DFT results

[r2SCAN+D3(BJ)-ATM] ordered In0.75Ga0.25P [Amm2]: computed band gap = 1.3 eV [experiment: In0.75Ga0.25P (P63mc): band gap 1.6 eV (nanostructure, 10 K, photoluminescence assigned to band-to-band emission)]
[PBEsol+DMFT] NiAg8 [I4/mmm]: computed band gap = 0.0 eV
[r2SCAN] MgTiO3 (magnesium titanium oxide) [Cmcm]: computed band gap = 2.4 eV [experiment: MgTiO3 (R-3): band gap 3.7 eV (298 K)]
[HSE12s] HfMgB4 (hafnium magnesium boride) [P6/mmm], SL with (m, n) = (2, 2): computed band gap = 0.0 eV
[evGW0@r2SCAN] MgGa2Se4 (magnesium gallium selenide) [Fd-3m]: computed band gap = 1.7 eV [experiment: MgGa2Se4 (defect chalcopyrite-like, tetragonal, I-4): band gap 2.96 eV (powder, 300 K, UV-Vis-NIR diffuse reflectance)]
[HISS+SOC] Li2SnI4 [C2/m]: computed band gap = 2.8 eV
[r2SCAN-L] La2NiP2 (lanthanum nickel phosphide) [I4/mmm], +3% isotropic strain within the (100) plane: computed band gap = 0.0 eV
[HSE06+D3(BJ)] AlS (aluminum sulfide) [C2/m]: computed band gap = 2.0 eV
[HSE06] B2 NiAl, +2% uniaxial deformation along [110], cell otherwise fixed: computed band gap = 0.0 eV [experiment: unstrained NiAl (CsCl structure, Pm-3m): band gap 0 eV (metallic, no gap)]
[HSEsol] Ti6ZnSi (titanium zinc silicide) [Pm-3]: computed band gap = 0.0 eV
[HSE03] ScRh3C [Pm-3m]: computed band gap = 0.0 eV
[LAK] ZnO [R3m], +4.5% uniaxial strain along [0001]: computed band gap = 1.3 eV [experiment: unstrained ZnO (P63mc): band gap 3.4 eV]
[rev-vdW-DF2] LaScNi2Sn2 intermetallic [P-3m1]: computed band gap = 0.0 eV
[LDA] gamma-H4NBr, +1.5% uniaxial strain parallel to [100]: computed band gap = 4.4 eV
[LDA] CsAgCl2 (cesium silver chloride) [P4/nmm]: computed band gap = 1.9 eV [experiment: CsAgCl2 (Cmcm): optical gap 4.38 eV (powder, indirect, microcrystals grown with NaCl additive (Na/Ag = 0.5), Tauc plot)]
[r2SCAN0+SOC] AsF3 [Pna21], 1.5 GPa: computed band gap = 7.7 eV
[HSE06] MoV2C2 (molybdenum vanadium carbide) [R-3m], at the lattice parameters of TiV2C2: computed band gap = 0.0 eV
[r2SCAN] Sn2GePb5 [Cmm2], +3% biaxial strain in the (001) plane: computed band gap = 0.0 eV
[PBEsol+D3] Ga5P4Sb [Imm2], +0.5% biaxial strain in the (100) plane: computed band gap = 0.7 eV
[HISS] YNi3Cu2 intermetallic [P6/mmm]: computed band gap = 0.0 eV
[HSE06] BaCaBiBr (barium calcium bismuth bromide) [R-3m]: computed band gap = 2.5 eV
[HISS+SOC] TiAuSi2 (titanium gold silicide) [P4/mmm]: computed band gap = 0.0 eV
[r2SCAN] ordered CdS0.25Se0.25Te0.5 [P-42m], [001]–[100] shear strain: +4.5%: computed band gap = 0.9 eV
[HSE06] WTa2Al [P42/mmc]: computed band gap = 0.0 eV
[HSE06] InGaAlN3 (indium gallium aluminum nitride) [Cm], -0.8% isotropic strain within the (010) plane: computed band gap = 2.6 eV
[HSE06] RbHgScF6 (rubidium mercury scandium fluoride) [P312], -2.4% uniaxial strain parallel to [11-20]: computed band gap = 5.4 eV
[LDA] ordered Cd0.5Hg0.25Zn0.25Te [P3m1], [0001]–[11-20] shear strain: +6.75%: computed band gap = 0.2 eV
[r2SCAN+D3(BJ)] ordered Ga0.875Al0.125Se [P3m1]: computed band gap = 1.4 eV
[PBEsol] MgHfN2 (magnesium hafnium nitride) [P3m1]: computed band gap = 2.3 eV
[r2SCAN] Pb5SnTe6 (lead tin telluride) [C2/m], (100)-plane biaxial strain: +2.25%, cell clamped out of plane: computed band gap = 0.8 eV
[GW (G0W0 from r2SCAN)] Sr3CaF8 [Pm-3m]: computed band gap = 10.3 eV
[DSH] Ba4As2HBr [R-3m], +1.5% biaxial strain in the (0001) plane: computed band gap = 2.6 eV